{"formula": "Gd2CoGa4Ge2", "sg": "I4/mmm, #139", "xc": "DFT-r2SCAN", "formation energy [eV per atom]": -0.57}
{"formula": "Al2BiP", "sg": "I-42d, #122", "xc": "DFT-r2SCAN", "formation energy [eV per atom]": -0.32}
{"formula": "LaSc2Te4", "sg": "Pnma, #62", "xc": "r2SCAN+rVV10", "formation energy [eV per atom]": -1.59}
{"formula": "Mg18Hg17SnS36", "sg": "C2, #5", "xc": "r2SCANh", "formation energy [eV per atom]": -0.94}
{"formula": "SrIr", "sg": "Cmcm, #63", "xc": "r2SCAN+rVV10", "formation energy [eV per atom]": -0.27}
{"formula": "Lu3TlC2", "sg": "P6_3/mmc, #194", "xc": "DFT-r2SCAN", "formation energy [eV per atom]": -0.50}
{"formula": "Y3Fe4GaO12", "sg": "I-42d, #122", "xc": "r2SCAN+U", "formation energy [eV per atom]": -2.65}
{"formula": "CuNbS2", "sg": "P63/mmc", "xc": "DFT-r2SCAN", "formation energy [eV per atom]": -0.92}
{"formula": "Ti8CN7", "sg": "Fm-3m, #225", "xc": "DFT-r2SCAN", "formation energy [eV per atom]": -1.84}
{"formula": "Ce2Nd2O7", "sg": "Fd-3m, #227", "xc": "DFT-HSE06", "formation energy [eV per atom]": -3.41}
{"formula": "ZrGe2", "sg": "Cmcm, #63", "xc": "DFT-PBEsol", "formation energy [eV per atom]": -0.70}
{"formula": "LiMg2IO6", "sg": "R3, #146", "xc": "DFT-r2SCAN", "formation energy [eV per atom]": -1.81}
{"formula": "YInSe3", "sg": "Pnma, #62", "xc": "r2SCAN+rVV10", "formation energy [eV per atom]": -1.39}
{"formula": "CuZnAuSnSe4", "sg": "I-4, #82", "xc": "r2SCAN+rVV10", "formation energy [eV per atom]": -0.35}
{"formula": "V2WCr", "sg": "Fm-3m, #225", "xc": "DFT-r2SCAN", "formation energy [eV per atom]": 0.02}
{"formula": "α-YC2", "lab value": "formation enthalpy -26 kcal/mol (298.15 K)", "xc": "DFT-r2SCAN", "formation energy [eV per atom]": -0.35}
{"formula": "CaGd4O7", "sg": "P-1, #2", "xc": "DFT-r2SCAN", "formation energy [eV per atom]": -3.60}
{"formula": "Nb6RuPd", "sg": "Pm-3, #200", "xc": "DFT-PBEsol", "formation energy [eV per atom]": -0.18}
{"formula": "La2I2Cl", "sg": "R-3m, #166", "xc": "r2SCAN+rVV10", "formation energy [eV per atom]": -1.75}
{"formula": "MnP-type PtGe", "sg": "Pnma, #62", "lab value": "formation enthalpy -90.79 kJ/mol (direct synthesis calorimetry)", "xc": "DFT-r2SCAN", "formation energy [eV per atom]": -0.47}
{"formula": "B1 YSe", "xc": "r2SCAN+rVV10", "formation energy [eV per atom]": -2.04}
{"formula": "BaNiF6", "sg": "R-3m, #166", "xc": "r2SCAN+U", "formation energy [eV per atom]": -2.69}
{"formula": "LiPrW2O8", "sg": "P-1, #2", "xc": "DFT-r2SCAN", "formation energy [eV per atom]": -2.72}
{"formula": "HfGa", "sg": "Fm-3m", "xc": "DFT-r2SCAN", "formation energy [eV per atom]": -0.19}